When LiVCoAl in F-43m is calculated with HSE06 hybrid DFT, the calculated direct band gap is 1.300 eV.
When sodium disulfide in C2/m, No. 12 is calculated with r2SCAN meta-GGA, the V/N is 20.8 A^3/atom. As measured, NaS (R-3m) has a volume of 26.23 Å³/atom (diffraction).
We ran DFT (PBEsol) on ordered Hf₀.₅Zr₀.₅Zn in Fm-3m, No. 225 and found that its formation energy from the elements is -0.26 eV per atom.
When KNaSnF6 in P312 is calculated with DD-PBE0, the calculated Eg is 12.41 eV.
When Ag₅Ti in P4/mmm, No. 123 is calculated with PET-OMat-S (machine-learned potential), the polycrystalline shear modulus in the Voigt-Reuss-Hill approximation is 26.29 GPa, the Young's modulus E in the Hill approximation is 72.03 GPa, the single-crystal elastic constant C11 is 132.6 GPa, the single-crystal elastic constant C12 is 58.61 GPa, the single-crystal elastic constant C13 is 81.68 GPa and the single-crystal elastic constant C33 is 121.7 GPa.
When delta-Al₃Ni₂ in P-3m1, No. 164 (uniaxial [11-20] strain of -1%) is calculated with r2SCAN meta-GGA, the lowest optical-branch frequency at the BZ center (negative for an imaginary mode) is 208.1 cm^-1.
When Sc2Se2O6ClF in Pm is calculated with SevenNet-l3i5 (machine-learned potential), the formation energy from the elements is -2.06 eV per atom.
We ran HSE06 hybrid DFT on HfLu₂MgO₆ in R3, No. 146 and found that its calculated direct band gap is 6.344 eV.